Simulation summary

Measurements on GaAs (F-43m) at ambient pressure find a volume of 22.59 Å³/atom (diffraction).
Task: estimate the CHGNet 0.3.0 (machine-learned potential) result for zinc-blende gallium arsenide (at p = 4 GPa).
Answer: V/N 22.1 Å³/atom

Experimentally, GeS2 (I-42d) has a volume of 22.88 Å³/atom (diffraction).
Task: estimate the PBE+D3(BJ) result for 1T-germanium disulfide.
Answer: V/N 19.3 Å³/atom

Q: What does DFT-r2SCAN give for hexagonal ordered Sn$_{0.5}$Ge$_{0.5}$ (P6$_{3}$mc)?
A: The V/N is 28.7 Å³/atom.

Task: estimate the PET-OMat-S (machine-learned potential) result for rhombohedral PtCu$_{2}$Al (R$\bar{3}$m).
Answer: V/N 13.7 Å³/atom

Q: What does PET-MAD-S 1.6 (machine-learned potential) give for monoclinic NbWO$_{5}$ (Pm) (at p = 12 GPa)?
A: The V/N is 12.2 Å³/atom.

As measured, unstrained CoSO4 (Pnma) has a volume of 11.45 Å³/atom (diffraction).
Task: estimate the DFT-r2SCAN result for alpha-cobalt sulfate ((100) biaxial strain, ε = -1.2%).
Answer: V/N 10.9 Å³/atom

Q: What does MEAM (force field) give for hexagonal CoPd (P$\bar{6}$m2) (-1.2% [11$\bar{2}$0] uniaxial strain)?
A: The V/N is 13.1 Å³/atom.

Measurements on unstrained GaP (F-43m) find a volume of 20.24 Å³/atom (diffraction).
Q: What does DFT-PBE give for rhombohedral gallium phosphide (R$\bar{3}$m) ((0001) biaxial strain, ε = +1.5%)?
A: The V/N is 21.7 Å³/atom.

Q: What does BLYP+D3 give for orthorhombic ordered Mg$_{0.25}$Zn$_{0.75}$O (Pmm2) ((001) biaxial strain, ε = +0.75%)?
A: The V/N is 12.5 Å³/atom.

Q: What does LAK give for NiPd (P-3m1)?
A: The V/N is 14.0 Å³/atom.

Q: What does DFT (LDA) give for orthorhombic Co$_{4}$Ni$_{3}$Cu (Pmmm) (-3% [010] uniaxial strain)?
A: The V/N is 10.1 Å³/atom.

Task: estimate the PET-OMAD-S (machine-learned potential) result for orthorhombic BaSrHfTiO$_{6}$ (Pmmm).
Answer: V/N 13.1 Å³/atom

In the lab, MgO (Fm-3m) at ambient pressure shows a volume of 9.28 Å³/atom (77 K, diffraction).
Q: What does DFT-PBEsol give for wurtzite magnesium oxide (P6$_{3}$mc) (at p = 3 GPa)?
A: The V/N is 10.8 Å³/atom.

Q: What does revTPSS give for hexagonal Zr$_{3}$Mo$_{2}$Si$_{3}$ (P6$_{3}$/mcm)?
A: The V/N is 16.8 Å³/atom.

Experiment gives BaPbO3 (C2/m) a volume of 15.47 Å³/atom (diffraction).
Task: estimate the DFT-PBEsol result for cubic perovskite barium metaplumbate.
Answer: V/N 15.7 Å³/atom

Task: estimate the PET-OMat-S (machine-learned potential) result for orthorhombic ordered Ta$_{0.5}$Nb$_{0.5}$P (Imm2) ((010) biaxial strain, ε = +0.5%).
Answer: V/N 16.1 Å³/atom

Q: What does MS2 give for tetragonal Li$_{2}$TaVO$_{6}$ (P4/m)?
A: The V/N is 10.4 Å³/atom.

As measured, HfO2 (P21/c) has a volume of 11.53 Å³/atom (diffraction).
Task: estimate the DFT-PBE result for ferroelectric orthorhombic hafnium oxide.
Answer: V/N 11.4 Å³/atom

Task: estimate the DFT-PBEsol result for tetragonal Ba$_{2}$TiSnO$_{6}$ (P4/mmm) ((100) biaxial strain, ε = -2.4%).
Answer: V/N 13.0 Å³/atom

Task: estimate the EAM (force field) result for W2AuAl5 (P4/mmm) (+1% biaxial strain in the (001) plane).
Answer: V/N 17.1 Å³/atom

Measurements on ZnO (P63mc) find a volume of 11.90 Å³/atom (298 K, diffraction).
Task: estimate the DFT-PBEsol result for wurtzite zinc oxide (P6$_{3}$mc).
Answer: V/N 11.9 Å³/atom

Task: estimate the PBE+D3(BJ) result for monoclinic HfSnP$_{2}$I$_{2}$ (Pm) ((100) biaxial strain, ε = -2%).
Answer: V/N 27.0 Å³/atom

In experiments on unstrained Se (P3221), the volume is 27.10 Å³/atom (diffraction).
Task: estimate the DFT (LDA) result for trigonal selenium ((0001) biaxial strain, ε = +2%) (remark: doubtful: it relaxed to a cell whose proportions differ from the given one's by over 8%).
Answer: V/N 23.6 Å³/atom

Q: What does DFT-PBEsol give for Ti2Hf3Nb2C7 (Imm2) (+1.5% biaxial strain in the (001) plane)?
A: The V/N is 11.5 Å³/atom.

Task: estimate the PET-OMat-S (machine-learned potential) result for orthorhombic SrAl$_{3}$Ga (Cmmm).
Answer: V/N 21.9 Å³/atom

Q: What does PET-MAD-S 1.6 (machine-learned potential) give for orthorhombic Ag$_{2}$GaAlS$_{4}$ (Ama2)?
A: The V/N is 21.6 Å³/atom.

Task: estimate the DFT (LDA) result for Pb2Sn4S3Se3 (Pm) (-0.5% uniaxial strain along [001]).
Answer: V/N 24.8 Å³/atom

Task: estimate the DFT-PBE result for rhombohedral BaSnHfZrO$_{6}$ (R3m).
Answer: V/N 15.0 Å³/atom

Task: estimate the DFT-PBE result for cubic SrHfO3 (Pm-3m) (at 2 GPa).
Answer: V/N 14.0 Å³/atom

Task: estimate the MACE-MPA-0 (machine-learned potential) result for CoZnO2 (P3m1) (P3m1 order with 17% unlike pairs).
Answer: V/N 12.4 Å³/atom

Task: estimate the DFT-PBE result for monoclinic PbCdSnTe$_{3}$ (Cm).
Answer: V/N 33.3 Å³/atom

Q: What does PBE+U give for TbFe2SnO6 (Amm2)?
A: The V/N is 13.3 Å³/atom.